WC gives smithsonite (ZnCO3) a volume of 9.3 Å³ per atom. In experiments on it, the volume is 9.39 Å³/atom (diffraction).
PET-OMat-S (machine-learned potential) predicts that rhombohedral GaP (R-3m, no. 166) has a volume of 21.1 Å³ per atom. Experimentally, GaP (F-43m) has a volume of 20.24 Å³/atom (diffraction).
PET-OMat-S (machine-learned potential) gives Pd3Sn (Pmmn) a volume of 16.4 Å³ per atom. Experimentally, Pd3Sn (Pm-3m) has a volume of 15.71 Å³/atom (diffraction).
DFT-PBE predicts that tetragonal LaNi2P2 (I4/mmm, no. 139) (+1% uniaxial strain along [110]) has a volume of 15.6 Å³ per atom. Measurements on unstrained LaNi2P2 (I4/mmm) find a volume of 15.47 Å³/atom (diffraction).
EAM (force field) predicts that CuZr (Cm) (remark: doubtful: it relaxed to a cell whose proportions differ from the given one's by over 8%) has a volume of 18.2 Å³ per atom.
DFT-PBEsol predicts that tetragonal Sc4In2SbAs (P4/mmm, no. 123) has a volume of 21.1 Å³ per atom.
DFT-PBEsol gives tetragonal SrY2Ta2O9 (I4/mmm, no. 139) (at 4 GPa) a volume of 12.9 Å³ per atom.
DFT-PBE predicts that LaPbAlNbO6 (I-4m2) has a volume of 12.3 Å³ per atom.
DFT-PBEsol predicts that trigonal YScInN3 (P3m1, no. 156) (-0.8% biaxial strain in the (11-20) plane) has a volume of 12.5 Å³ per atom.
TPSS gives CdZn2S3 (P3m1) (-2.4% uniaxial strain along [1-100]) a volume of 21.5 Å³ per atom.
DFT-PBE predicts that Co3Ni2Si10 (I4/mmm) (-1.6% biaxial strain in the (110) plane) has a volume of 12.8 Å³ per atom.
DFT-r2SCAN gives tetragonal NaLaHf2O6 (I-42m, no. 121) a volume of 13.2 Å³ per atom.
PET-MAD-S 1.6 (machine-learned potential) predicts that wurtzite GaSb (P63mc) (at 2 GPa) has a volume of 27.9 Å³ per atom.
SCAN predicts that tetragonal ordered GaTe0.5S0.5 (P4/mmm, no. 123) (at 4 GPa) has a volume of 20.5 Å³ per atom.
DFT-r2SCAN gives MoRu (P-6m2) (at 2.5 GPa) a volume of 14.4 Å³ per atom.
PET-OMat-S (machine-learned potential) predicts that AlInGa2P3As (Imm2) has a volume of 22.9 Å³ per atom.
DFT-PBEsol gives B2 HfRu (Pm-3m, no. 221) a volume of 16.4 Å³ per atom. In the lab, HfRu (Pm-3m) shows a volume of 16.77 Å³/atom (diffraction).
SevenNet-l3i5 (machine-learned potential) gives hexagonal TaWMo2As4 (P-6m2, no. 187) a volume of 20.5 Å³ per atom.
DFT-PBE predicts that monoclinic PdNiGeSi (Pm, no. 6) (+3% biaxial strain in the (001) plane) has a volume of 14.8 Å³ per atom.
DFT-PBE gives delta-WN (-0.8% biaxial strain in the (0001) plane) a volume of 10.3 Å³ per atom. Experiment gives unstrained WN (P-6m2) a volume of 10.23 Å³/atom (diffraction).
r2SCAN+SOC predicts that tetragonal Ge2BC2 (I4/mmm, no. 139) has a volume of 12.3 Å³ per atom.
SevenNet-l3i5 (machine-learned potential) gives orthorhombic Nb2O5 (Pmmn, no. 59) a volume of 14.7 Å³ per atom. Measurements on Nb2O5 (C2/c) find a volume of 11.91 Å³/atom (diffraction).
CHGNet 0.3.0 (machine-learned potential) predicts that alpha-MoSi2 (I4/mmm, no. 139) has a volume of 13.6 Å³ per atom. Measurements on it find a volume of 13.42 Å³/atom (diffraction).
PET-OMat-S+D3(BJ) (machine-learned potential) gives CuBr-IV (+2.25% biaxial strain in the (001) plane) a volume of 20.7 Å³ per atom. In experiments on unstrained CuBr (F-43m), the volume is 23.03 Å³/atom (diffraction).
rVV10 predicts that tetragonal Ca3H2I4 (I4/mmm, no. 139) (at 3 GPa) has a volume of 33.0 Å³ per atom.
EAM (force field) gives trigonal Ag8Cu7Al (P3m1, no. 156) (+0.75% uniaxial strain along [11-20]) a volume of 15.2 Å³ per atom.
DFT-PBE predicts that zinc-blende FeN (F-43m) (remark: doubtful) has a volume of 9.5 Å³ per atom. Experimentally, it has a volume of 9.99 Å³/atom (diffraction).
PW91 gives hexagonal MgB2 (at 9 GPa) a volume of 9.1 Å³ per atom. In experiments on MgB2 (P6/mmm) at ambient pressure, the volume is 9.68 Å³/atom (diffraction).
Stillinger-Weber (force field) predicts that hexagonal CdTe has a volume of 34.4 Å³ per atom. Experimentally, CdTe (F-43m) has a volume of 34.01 Å³/atom (diffraction).
DFT-PBEsol gives rhombohedral Pt2Co3Si10 (R-3m, no. 166) a volume of 13.8 Å³ per atom.
DFT-PBEsol predicts that rhombohedral BiAlO3 (R3c, no. 161) (-1.5% biaxial strain in the (0001) plane) has a volume of 10.7 Å³ per atom.
PET-OMAD-S (machine-learned potential) predicts that orthorhombic YInGaN3 (Imm2, no. 44) has a volume of 12.2 Å³ per atom.